Simulation summary

| crystal | space group | system | method | result | experiment |
|---|---|---|---|---|---|
| Sc2SbSe | P4/mmm | - | SCAN | V/N 22.8 Å^3/atom | - |
| Cs3Ag2Cl2Br3 | I4/mmm | -2% uniaxial strain along [110] | DFT-r2SCAN | lowest zone-center optical phonon frequency (negative if imaginary) 15.16 cm⁻¹; average ε∞ 2.901; directionally averaged long-wavelength refractive index 1.703 | - |
| titanium copper germanide (Ti2CuGe) | P4/mmm | -1% equibiaxial strain in (001) | r2SCAN+rVV10+SOC | V/N 14.4 Å^3/atom | - |
| platinum copper sulfide (PtCuS2) | Pmna | - | DFT-r2SCAN | V/N 18.3 Å^3/atom | - |
| Zr2Co | I4/mcm | - | DFT-r2SCAN | calculated band-gap energy 0.00 eV | band gap = 0 eV (a metal, no gap) |
| Sc4BiSb3Te4 | I4mm | - | r2SCAN+SOC | density of states N(E) averaged over approximately EF ± 0.4 eV 0.480 states/eV per atom | - |
| PNO | I212121 | - | DFT-r2SCAN | V/N 12.4 Å^3/atom | - |
| Sc3Au2Pt intermetallic | P4/mmm | - | DFT-PBEsol | lowest zone-center optical phonon frequency (negative if imaginary) 53.46 cm⁻¹ | - |
| ScHf3Zr2 intermetallic | P-62m | - | DFT-r2SCAN | density of states N(E) averaged over approximately EF ± 0.2 eV 0.644 states/eV per atom | - |
| copper silicide (CuSi) | Immm | - | HSEsol | density of states N(E) averaged over approximately EF ± 0.2 eV 0.195 states/eV per atom; mean Fermi speed 10.10 10⁵ m/s | - |
| NaBrCl2 | P63/mmc | - | PBEsol+D4 | harmonic mean of the directional hole effective masses 1.995 m_e; elastic stiffness c11 15.85 GPa; elastic stiffness c12 9.47 GPa; elastic stiffness c13 16.62 GPa; elastic stiffness c33 64.44 GPa | - |
| Al2B3N4As | Imm2 | - | DFT-r2SCAN | bulk modulus B0 233 GPa | - |